Calculated properties

Compound, Symmetry, Functional, Average volume per atom [Å³ per atom], experiment
Cs2BaCdSb2, No. 26, r2SCAN+rVV10, 39.0, -
Na3BaSrN, R3m, r²SCAN, 35.6, -
B2 TlBr, -, r2SCAN+rVV10, 30.7, volume = 31.52 Å³/atom (diffraction)
SiS4, No. 122, r2SCAN+rVV10, 23.9, -